DFT results

ZrTa2C3 in #164, +1.6% uniaxial strain along [0001]
functional: DFT-r2SCAN
lowest optical-branch frequency at the BZ center (negative for an imaginary mode): 91.21 cm⁻¹

SnSi3O8 in P3m1
functional: DFT-PBEsol
effective mass of electrons: 0.76 m0

MoPF in #187
functional: DFT (LDA)
remark: doubtful: it includes the strain energy of another functional's geometry
formation energy: -0.83 eV per atom

Ge2CO2, sheet, -3% biaxial strain in its plane
functional: PBE+D3
EA: 6.03 eV

Ga3AlAs4 in #38, at 6 GPa
functional: GW (G₀W₀@PBE)
calculated lowest direct bandgap: 1.748 eV
experimental value: Ga0.75Al0.25As (alloy, F-43m): band gap = 1.81 eV (film, 300 K, direct, reflectivity)

GaAlO3 in #148, -1.5% biaxial strain in the (0001) plane
functional: DFT-PBE
perpendicular strain ε⊥ along the (0001) normal: 0.895 %

MgFeO2 in #166, +1% uniaxial strain along [1-100]
functional: DFT (LDA)
magnetic moment: 1.00 μ_B/atom

cubic strontium stannate
functional: DFT (LDA)
atomic volume: 12.9 Å3/atom
experimental value: SrSnO3 (Pnma): volume = 13.13 Å³/atom (diffraction)

CaAu3 in #139
functional: DFT-PBE
remark: doubtful: it includes the strain energy of another functional's geometry
formation energy: -0.54 eV per atom

high cristobalite (silica), +2.4% uniaxial strain along [001]
functional: HSE06@PBE
calculated bandgap energy: 7.17 eV
experimental value: unstrained SiO2 (phase not stated): band gap = 8.6 eV (bulk)

In3GaP4 in Pmm2, +3% biaxial strain in the (001) plane
functional: DFT-PBEsol
effective mass of electrons: 0.05 m0

wurtzite zinc oxide in #186
functional: GW (G₀W₀@PBE)
calculated lowest direct bandgap: 1.866 eV
experimental value: band gap = 3.35 eV (hexagonal)

Tl2As2SnS6 in P-3
functional: DFT-PBE
formation energy: -0.31 eV per atom

CaCu5-type LaCo5 in #191, +1.6% biaxial strain in the (11-20) plane
functional: PET-OMat-S (machine-learned potential)
strain energy Es: 1.042 meV per atom
direction-averaged in-plane stress σip (positive for tension): 0.969 GPa

Pb2SeTe in #156
functional: DFT-PBE
lowest optical-branch frequency at the BZ center (negative for an imaginary mode): 29.51 cm⁻¹

CrPSe4, sheet
functional: DFT (LDA)
WF: 5.20 eV